DFT results

Q: What does r²SCAN give for SrCa4O5 (space group I4/m, no. 87)?
A: The net magnetic moment μ is 0.0 μB per atom.

Task: estimate the r²SCAN result for MoNi4P (space group P4/nmm, no. 129).
Answer: ΔEf -0.2 eV atom⁻¹

Task: estimate the HSE result for GeTcO4 (space group I41md, no. 109).
Answer: ΔEf -1.6 eV atom⁻¹

Task: estimate the GGA-PBEsol result for LaFeGeH (space group P4/nmm, no. 129).
Answer: bulk modulus 89 GPa

Q: What does GGA-PBEsol give for LaFe5P3 (space group Cmcm, no. 63)?
A: The bulk modulus is 191 GPa.

Task: estimate the GGA-PBEsol result for Ti2CrPt (space group Fm-3m, no. 225).
Answer: bulk modulus 206 GPa

Q: What does r²SCAN+rVV10 give for Sb4As2Te3 (space group Cm) (no spin)?
A: The mean atomic volume is 30 Å3/atom.

Task: estimate the r²SCAN result for a LiHgO(1 0 1) slab (space group I4/mmm, no. 139).
Answer: ionisation energy 5.5 eV

Task: estimate the r²SCAN+U result for CoAlO3 (space group Fddd) (no spin).
Answer: mean atomic volume 9 Å3/atom

Q: What does r²SCAN give for Ca6TcO8 (space group Fm-3m)?
A: The mean atomic volume is 14 Å3/atom.

Task: estimate the GGA-PBEsol result for K2Ba2Fe3Ru5As4P4 (space group Cmm2, no. 35).
Answer: net magnetic moment μ 0.0 μB per atom

Q: What does r²SCAN give for W11Pt (space group Pmma, no. 51) (treated as non-magnetic)?
A: The mean atomic volume is 16 Å3/atom.

Q: What does r²SCAN give for Mn5Ni5Ga2 (space group Amm2)?
A: The volumetric mass density is 7.57 g cm⁻³, the formation energy with respect to competing phases is 73 meV per atom, the cohesive energy per atom is 4.01 eV atom⁻¹ and the N(EF) is 0.64 per eV per atom.

Task: estimate the r²SCAN result for Ba2Sr2MnFeTaWO12 (space group R3).
Answer: net magnetic moment μ 0.0 μB per atom

Task: estimate the HSE result for Cs3MgInSn3 (space group Pm, no. 6).
Answer: calculated band gap 1.2 eV

Task: estimate the r²SCAN result for CeVO4 (cerium vanadate) (space group P21/c, no. 14).
Answer: bulk modulus 100 GPa
When CeVO4 (zircon, I41/amd) is measured, the bulk modulus is 118.9 GPa (high-pressure powder XRD).

Q: What does r²SCAN give for Cs3PrN2 (space group C2/m, no. 12) (remark: 4f moments left out)?
A: The largest local moment is 0.15 Bohr magnetons, the volume magnetization μ0M is 0.00 T and the abs(P(EF)) is 0.00 %.

Task: estimate the r²SCAN result for CaAg4MgO4 (space group P21, no. 4).
Answer: net magnetic moment μ 0.0 μB per atom

Q: What does r²SCAN give for SrPtSe2 (space group C2/m)?
A: The mean atomic volume is 27 Å3/atom.

Q: What does r²SCAN give for NaLaFe2O6 (space group R32, no. 155)?
A: The largest local moment is 3.09 Bohr magnetons, the volume magnetization μ0M is 0.82 T, the abs(P(EF)) is 2 % and the FM stabilisation energy against the most favourable competing order is 4.6 meV per magnetic atom.

Task: estimate the r²SCAN+U+rVV10 result for AgCrF7 (space group C2/m, no. 12).
Answer: ΔEf -1.9 eV atom⁻¹

Q: What does r²SCAN give for KMnC4Sb (space group Immm, no. 71)?
A: The G is 39 GPa and the modulus of elasticity in tension is 96 GPa.

Q: What does r²SCAN+rVV10 give for In8SbAs7 (space group F-43m, no. 216)?
A: The net magnetic moment μ is 0.0 μB per atom.

Q: What does r²SCAN+U+rVV10 give for Mn2SnSiO6 (space group Pna21)?
A: The largest local moment is 4.03 Bohr magnetons, the volume magnetization μ0M is 0.00 T and the FM stabilisation energy against the most favourable competing order is -38 meV per magnetic atom.

Task: estimate the r²SCAN result for CaLaFe3O7 (space group P21, no. 4).
Answer: mean atomic volume 14 Å3/atom

Q: What does r²SCAN give for Sc6Si (space group P-1, no. 2) (treated as non-magnetic)?
A: The volumetric mass density is 3.09 g cm⁻³, the cohesive energy per atom is 4.35 eV atom⁻¹ and the N(EF) is 1.389 per eV per atom.

Task: estimate the HSE result for SrHgSb2O7 (space group Imma).
Answer: calculated direct gap Eg^dir 2.31 eV, volumetric mass density 7.43 g cm⁻³ and formation energy with respect to competing phases 26 meV per atom

Task: estimate the r²SCAN result for Ca2YP (space group Ibam).
Answer: ΔEf -0.8 eV atom⁻¹

Task: estimate the PBEsol+DMFT at 600 K with a fixed double counting, paramagnetic result for Chevrel-phase CoMo6Se8 (double counting: fixed, bands: pbesol, kelvin: 600).
Answer: band gap of the paramagnetic state from DMFT 0.0 eV, largest long-time local moment (z component, paramagnetic DMFT) 1.89 Bohr magnetons and maximum DMFT instantaneous local moment √⟨m_z²⟩ 1.96 Bohr magnetons

Q: What does r²SCAN give for LaYIrO5 (space group Pmmn, no. 59)?
A: The net magnetic moment μ is 0.1 μB per atom.

Q: What does r²SCAN+U give for Zn3RuO5 (space group Pmma, no. 51)?
A: The volumetric mass density is 6.18 g cm⁻³ and the formation energy with respect to competing phases is 36 meV per atom.

Task: estimate the r²SCAN result for SrCa3Pb2Sn2Po6Te2 (space group Fmmm, no. 69).
Answer: net magnetic moment μ 0.0 μB per atom